tetragonal Ca4GaSb (P4/mmm), point defect V_Ca^{0}, 24-atom host supercell
functional: SG4
density of electronic states g(E) within roughly 0.4 eV on either side of the Fermi level: 0.590 states/eV per atom

Mn (P63/mmc), (0001) surface, 9.9 Å film
functional: PBEsol
work function Φ: 5.2 eV
experiment: Mn (α, I-43m): work function = 3.83 eV

rhombohedral LiYbS2 (R-3m), point defect Cl_S, 1 of 14 replaced
functional: r²SCAN
a: 3.867 Å
c-axis length: 18.37 Å
doped-site bond distance d_avg, averaged over the 6 nearest neighbours: 2.858 Å
atomic volume change ΔΩ/Ω_0: 0.921 %

tetragonal Ca4Au3Sb (I4/mmm)
functional: HISS
density of electronic states g(E) within roughly 0.4 eV on either side of the Fermi level: 0.364 states/eV per atom

cubic Cs2UBr6 (1 1 1) surface (Fm-3m), 6.4 Å thick
functional: r²SCAN
remark: doubtful: the run may have ended in a false, metastable or unconverged electronic or spin state
E_vac − E_CBM: 3.7 eV

beta-ZnP2 (P21/c)
functional: r²SCAN
theoretical largest energy gap near the Fermi level: 0.965 eV
theoretical energy gap between occupied and unoccupied states: 0.965 eV
experiment: band gap = 1.6 eV (beta, monoclinic, exciton optical spectroscopy)

PbO2 (Pnma), Zr substituting for Pb, 1 in 8
functional: MS0
remark: doubtful: the average over energy may be far from the value at the Fermi level itself, and can even change the other way
density of electronic states g(E) within roughly 0.4 eV on either side of the Fermi level: 0.334 states/eV per atom

Mg5Rh6P (C2/m)
functional: optB86b-vdW
density of electronic states g(E) within roughly 0.4 eV on either side of the Fermi level: 0.381 states/eV per atom

VCo3 (Pm-3m), (111) surface, 6.0 Å film
functional: r²SCAN
remark: doubtful
work function Φ: 5.0 eV

monoclinic Ta2NbCN2 (Cm), point defect W_Ta (site 2 of 4), 1 of 12 replaced
functional: HSE06
substitution energy: 0.5 eV

orthorhombic MgB7 (Imma), point defect Sc_Mg (12-fold site), 1 of 4 replaced
functional: r²SCAN
theoretical largest energy gap near the Fermi level: 1.231 eV
theoretical energy gap between occupied and unoccupied states: 0.000 eV
experiment: undoped MgB7 (Imma): band gap = 1.9 eV (single crystal, UV-vis spectroscopy)

hexagonal Ca6PdBi2 (P-62m)
functional: HSE06
density of electronic states g(E) within roughly 0.2 eV on either side of the Fermi level: 0.508 states/eV per atom